According to HSE, AuRb2H5 (I4mm, no. 107) has a volume of 20 Å³ per atom.
At the GGA-PBEsol level, TiCuB (P-3m1) shows a volume of 11 Å³ per atom.
According to r²SCAN, AlGa2BN4 (P-42m, no. 111) has an elastic constant C13 of 169.5 GPa, an elastic constant C33 of 356.7 GPa, an elastic constant C44 of 198.8 GPa, a Poisson's ratio (Hill average) of 0.235, a Vickers hardness (empirical estimate) of 22.80 GPa and a longitudinal speed of sound in a polycrystal of 9.299 km/s.
According to GGA-PBEsol, Sc2PbSnO6 (R3) has a hole mass (harmonic mean over directions) of 2.603 m_e, a shear modulus (Hill average) of 59.31 GPa, a Young's modulus (Hill average) of 156.8 GPa, an elastic constant C11 of 255.0 GPa and an elastic constant C12 of 128.8 GPa.
At the HSE level, ilmenite-type MnNiO3 (R-3) (-3% biaxial strain in the (0001) plane, other dimensions held) shows a largest spin moment on one atom of 2.602 μB, an energy relative to the unstrained cell of 29.76 meV/atom and a mean in-plane stress, positive in tension of -18.09 GPa. Measurements on unstrained MnNiO3 (R-3) find an ordered moment of 2.2 μB (for Mn, neutron diffraction).
According to mTASK, MgCdZnS3 (Cm) has a hole mass (harmonic mean over directions) of 0.624 m_e.
According to PET-OMat-S (machine-learned potential), RbMgSbCl6 (P312) has a formation energy of -1.7 eV per atom.
At the r²SCAN level, InYSe2 (R-3m, no. 166) shows a highest zone-centre vibration of the computed cell of 200.2 cm⁻¹.
At the SevenNet-l3i5+D3(BJ) (machine-learned potential) level, 1T-PtS2 (under biaxial strain of +3% in the (10-10) plane) shows an energy relative to the unstrained cell of 10.70 meV/atom and a mean in-plane stress, positive in tension of 3.069 GPa.
According to r²SCAN+D4, ZnHgMgSe3 (P3m1, no. 156) has an electron effective mass of 0.09 electron masses.
At the DD-RSH-CAM level, α-cristobalite SiO2 (P41212) (+1% biaxial strain in the (001) plane, other dimensions held) shows a calculated smallest direct gap of 10.80 eV. When unstrained SiO2 (P42/mnm) is measured, the optical gap is 8.75 eV (single crystal, 290 K, optical absorption threshold).
According to GGA-PBEsol, CdMgY2Cs2Se6 (Amm2, no. 38) has a volume of 31 Å³ per atom.
According to DFT-LDA, Al3CoTa2 (R-3m, no. 166) (pressurized to 10 GPa) has a volume of 13 Å³ per atom.
According to SOGGA11, RhPt2Mo4Nb (P-4m2, no. 115) has a density of states within about 0.2 eV of the Fermi level of 0.453 states/eV per atom.
At the GGA-PBEsol level, Ag2Lu2Ba2SeS5 (Cm, no. 8) shows a volume of 24 Å³ per atom.
According to GGA-PBEsol, AlGaBAs3 (P3m1, no. 156) (pressurized to 10 GPa) (remark: without LO-TO splitting) has a highest zone-center phonon of 674 cm⁻¹.